cubic barium copper titanium oxide BaCu3Ti4O12 in Im-3, #204
functional: r2SCAN
single-crystal elastic constant C11: 404 GPa
single-crystal elastic constant C12: 127 GPa
single-crystal elastic constant C44: 108 GPa

Y3HfFe8 in R3m
functional: r2SCAN
E_f: 0.0 eV/atom

CaMgAuGa in Cmc21
functional: r2SCAN
average interband dielectric loss factor ε″ over the 800–2500 nm band: 32

tetragonal Fe-Ni-Ir compound FeNiIr2 in I-4m2, #119
functional: r2SCAN
volume scaling exponent of the magnetic moment: 0.96
bulk modulus: 269 GPa

trigonal Hf1 O8 P2 Sr1 in P-3, #147
functional: r2SCAN
computed energy gap: 5.2 eV

cubic Mn-Fe-Co compound MnFe3Co4 in Im-3m, #229
functional: r2SCAN
magnetization: 2.39 T
spin polarization of the density of states at the Fermi level: 63 %

orthorhombic La-Ir-Pt-In compound LaIrPtIn5 in Imm2, #44
functional: r2SCAN
plasma frequency ωp: 4.31 eV
rms band velocity at the Fermi level: 7.58 ×10⁵ m/s
ρ0λ product: 21.4 ×10⁻¹⁶ Ω m²
ħω_p,min: 3.84 eV
maximum plasma frequency: 4.60 eV
resistivity × MFP along the best axis: 17.9 ×10⁻¹⁶ Ω m²

trigonal rubidium lithium rhodium hydride Rb2LiRhH6 in P-3m1, #164
functional: r2SCAN
density of states effective mass for electrons: 2.5 m0
electron effective density of states (Nc) at 300 K: 1e+20 per cm³
energy of the next conduction band above the lowest one: 0.37 eV
effective mass of a hole (m*h): 48 m0
hole DOS effective mass: 41 m0
Nv at 300 K: 6.6e+21 per cm³

tetragonal erbium magnesium germanide Er2MgGe2 in P4/mbm, #127
functional: r2SCAN
imaginary part of the interband dielectric function at 3 eV: 15
imaginary part of the interband dielectric function at 5 eV: 8.9

orthorhombic Au-In compound Au5In in Cmmm, #65
functional: r2SCAN
average interband dielectric loss factor ε″ over the 800–2500 nm band: 26

orthorhombic Zr-Ru-Pt compound Zr2RuPt5 in Pbam, #55
functional: r2SCAN
dNN(Zr–Ru): 2.77 Å
dNN(Zr–Pt): 2.78 Å
smallest platinum–platinum separation d_min: 2.81 Å

tetragonal strontium ruthenium oxide Sr3Ru4O12 in I4/mmm, #139
functional: r2SCAN
E_f: -1.8 eV/atom

AgAlSiS4 in I-4
functional: r2SCAN
bulk modulus K: 44 GPa

tetragonal Rh-Pd-Ga-Al compound RhPdGaAl in P4mm, #99
functional: r2SCAN
reflection dip wavelength λ_dip: 450 nm
reflectivity at the dip wavelength: 35 %

orthorhombic As2 C1 Nb4 in Pbam, #55
functional: r2SCAN
rigidity modulus: 92.8 GPa
Young's modulus (Y): 238 GPa
Poisson coefficient: 0.28
volumetric mass density: 7.90 g/cc
bulk modulus: 178 GPa
universal elastic anisotropy (AU): 0.73

tetragonal indium monophosphide (InP) in P4_2/mnm, #136
functional: r2SCAN+rVV10
average volume per atom: 27 Å3/atom
measured: InP (F-43m): volume 25.03 Å³/atom (diffraction)